First-principles data

- SrCdS2O8 in P-3m1: r2SCAN computed band gap 4.87 eV
- BaSbSi in P-6m2, #187, on the lattice of BaGeSi: HSE06 computed band gap 0.00 eV
- TaAgZnIn in P4mm: HISS volume 17.5 Å³ per atom
- Cd5ZnO6 in P-4m2: HSE06 computed band gap 1.65 eV; vs observed: Cd5ZnO6 (alloy, Fm-3m): optical gap = 2.88 eV (film, optical absorption)
- Ca3SeC3 in P-6m2: r2SCAN lattice constant a 4.076 Å, lattice constant c 9.236 Å, density 2.939 g/cm³, mean distance to the nearest neighbour 2.125 Å
- CV2 in P-3m1, #164: r2SCAN (remark: without LO-TO splitting) highest zone-center phonon 684 cm⁻¹
- TiIrZnAl in F-43m: MS0 (remark: doubtful: the gap is so narrow that the bands may be inverted) electron effective mass 1.23 electron masses
- VRhZn in P4/nmm, -2% biaxial strain in the (001) plane: optB88-vdW (remark: doubtful: the average over energy may be far from the value at the Fermi level itself, and can even change the other way) density of states within about 0.2 eV of the Fermi level 0.675 states/eV per atom
- LaPt2Sn in R-3m: r2SCAN resistivity times mean free path, ρλ (along c) 27.98 10⁻¹⁶ Ω m²
- VPd in P4/mmm, #123: LDA elastic Debye temperature 477.6 K
- rhombohedral ZnIn2S4 in R3m, +1.5% biaxial strain in the (0001) plane: rVV10 lowest optical phonon at the zone centre (negative if imaginary) 31.96 cm⁻¹
- B1 GaN: PBEsol volume 9.4 Å³ per atom; vs observed: GaN (P63mc): volume = 11.52 Å³/atom (diffraction)
- CuAl2AsSe2 in I-4m2, #119: PBEsol+D3(BJ) (remark: doubtful: it includes the strain energy of another functional's geometry) formation energy -0.45 eV per atom
- CuAlTe2 in R3m, +4.5% uniaxial strain along [1-100], other dimensions held: PET-OMAD-S (machine-learned potential) energy relative to the unstrained cell 14.24 meV/atom, uniaxial stress, positive in tension 3.650 GPa
- LaFeF6 in Fm-3m, #225, +1.6% biaxial strain in the (110) plane, other dimensions held: HSE06 mean distance to the nearest neighbour 2.003 Å, shortest distance from Fe to its first shell of neighbours 1.949 Å, longest distance from Fe to its first shell of neighbours 1.962 Å
- RbNaPtC2 in P3m1: LDA formation energy 0.05 eV per atom
- YSc2In2N5 in Cm, +1.5% biaxial strain in the (001) plane: PBEsol computed band gap 1.17 eV
- Rb2Ag2HfS4 in C222, #21: HSE06 formation energy -1.16 eV per atom
- SnSe in Fmm2, at 2 GPa: r²SCAN+rVV10 volume 26.8 Å³ per atom; vs observed: SnSe (Fm-3m) at ambient pressure: volume = 27.27 Å³/atom (diffraction)
- CaSn2S3 in I4/mmm, #139: PBEsol formation energy -1.04 eV per atom
- Hf2Te in I4/mmm, #139: PBEsol formation energy -0.36 eV per atom
- Na2AgAsO4 in I-4: HSE06 volume 14.3 Å³ per atom
- ordered Sn0.25Ge0.75O in I4mm, #107: r²SCAN+rVV10 volume 14.6 Å³ per atom
- ZrTi3O2S2 in P3m1: r²SCAN-L density of states within about 0.2 eV of the Fermi level 0.690 states/eV per atom
- Be2CuScTe4 in I-42m, #121: PET-OMat-S (machine-learned potential) lowest optical phonon at the zone centre (negative if imaginary) 63.57 cm⁻¹
- ordered MgSn0.5Si0.5N2 in I-42m, #121, at 15 GPa: r²SCAN-L volume 11.1 Å³ per atom
- Ag3Pt in I4/mmm, #139: LDA volume 15.7 Å³ per atom
- Hf2TiGeO8 in Cmm2, #35: PBEsol volume 11.2 Å³ per atom
- CsBaSb in P4/nmm, #129: PET-OMat-S+D3(BJ) (machine-learned potential) elastic constant C44 4.03 GPa, Poisson's ratio (Hill average) 0.332, longitudinal speed of sound in a polycrystal 2.377 km/s, transverse speed of sound in a polycrystal 1.193 km/s, elastic Debye temperature 106.2 K
- CsMgCuSe2 in Cmme, #67: MS-B86bl (remark: doubtful) electron effective mass 0.44 electron masses
- VTa3 in P4/mmm, #123, on the lattice of VW3: MS2 density of states within about 0.2 eV of the Fermi level 1.348 states/eV per atom, mean Fermi velocity 4.933 10⁵ m/s
- ordered Co2AsPSe0.5S1.5 in P1, #1: r2SCAN formation energy -0.51 eV per atom